| compound | space group | system | functional | remark | highest zone-center phonon frequency [cm-1] | observed |
|---|---|---|---|---|---|---|
| RbPtO6I | P312 | -1.6% biaxial strain in the (11-20) plane | r2SCAN | without LO-TO splitting | 673 | - |
| B1 cadmium(II) oxide | - | +0.8% biaxial strain in the (001) plane | PBEsol | without LO-TO splitting | 283 | unstrained CdO (rocksalt, Fm-3m): highest zone-centre phonon 262 cm⁻¹ (infrared measurements) |
| L12 Ag3In | - | - | PET-OMAD-S (machine-learned potential) | without LO-TO splitting | 157 | - |
| LaPdSi | P-6m2 | - | PBEsol | without LO-TO splitting | 307 | - |
| Zr5Al | Cmmm | - | r2SCAN | without LO-TO splitting | 249 | - |
| KSrMg4 | F-43m | - | PBEsol | without LO-TO splitting | 230 | - |
| SrYAgS2Se | Cmcm | - | PBEsol | without LO-TO splitting | 276 | - |
| Ti4AuSnC2 | P-6m2 | - | PBEsol | without LO-TO splitting | 629 | - |
| Au2HgSiS2Se2 | C2 | on the lattice of Ag2HgSiS2Se2 | PBEsol | without LO-TO splitting | 464 | - |
| Cs2FCl | R-3m | - | r2SCAN | without LO-TO splitting | 175 | - |
| Ga2SbAs | I-42d | - | HSE06 | without LO-TO splitting | 257 | - |
| Ba2SrMn2O8 | R-3m | +1.5% biaxial strain in the (0001) plane | PBEsol | without LO-TO splitting | 861 | - |
| magnesium indium selenide (MgIn2Se4) | I-42m | +0.8% biaxial strain in the (110) plane | PET-MAD-S 1.6 (machine-learned potential) | without LO-TO splitting | 283 | - |
| In4Bi | P-3m1 | +1.6% uniaxial strain along [1-100], other dimensions held | PBEsol | without LO-TO splitting | 113 | - |
| BaGa3Mg | I4mm | - | PBEsol | without LO-TO splitting | 258 | - |
| HfZrTi2Ni4Ge4 | Pm | +3.38% shear strain between [010] and [001] | PBEsol | without LO-TO splitting | 295 | - |